formula  symmetry  system  lab value  method  remark  result
(110) orthorhombic Li₂BaGa₃ surface  Cmcm  -  -  RPBE  -  E_ads(N) from RPBE -0.36 eV
Ti5Bi  P21/m  interstitial H  -  r2SCAN+rVV10  -  interstitial hydrogen binding energy 0.82 eV; volume change on inserting one H atom 1.8 Å^3; difference in total cell magnetic moment (with minus without one interstitial H atom) -5.46 μB
orthorhombic Y₃AgN  Pnma  V_N⁰ defect, N-rich  -  DFT-r2SCAN  -  formation enthalpy 4.1 eV
(101̄4) rhombohedral KPrSe₂ surface  R3̄m  -  -  r2SCAN+rVV10  -  surface energy 0.5 J/m2
marcasite-type RuAs2  Pnnm  -  -  DD-r2SCANH with spin-orbit coupling  -  DD-r2SCANH minimum direct gap minus fundamental gap 0.43 eV
trigonal CaMg₂N₂  P3̄m1  -  band gap = 3.2 eV (trigonal P-3m1, powder, 300 K, diffuse reflectance)  DFT-HSE06  -  computed direct gap Eg^dir 3.30 eV
CaLu2ZrN4  Cmmm  -  -  r2SCANh  -  computed direct gap Eg^dir 1.10 eV; computed electronic band gap Eg with SOC included 0.99 eV; ρ 8.41 g/cm³; formation energy ΔEcp relative to the most competing phases 5 meV per atom
(001) tetragonal Fe₆SnGe surface  P4/mmm  slab: large  -  RPBE  relaxed again to a c axis 13% shorter than its try's  E_ads(O) from RPBE -0.507 eV
tetragonal Ag₂CdSiTe₄  I4̄2m  -  -  the study of doping limits (r2SCAN, against HSE06's band edges)  -  n-type doping limit (E_CBM − EF) 0.594 eV; p-type Fermi-level pinning energy above the valence-band maximum 0.07 eV
Cs3InAs2  Ibam  (110) surface  -  r2SCAN+rVV10  -  surface energy 0.3 J/m2
(203̄) monoclinic Na₂Mg₂O₃ surface  P2₁/c  -  -  DFT-r2SCAN  -  surface energy 1.0 J/m2
rhombohedral Rb₄BeP₂  R3̄m  -  -  r2SCAN+rVV10  -  total magnetic moment per atom 0.0 Bohr magnetons per atom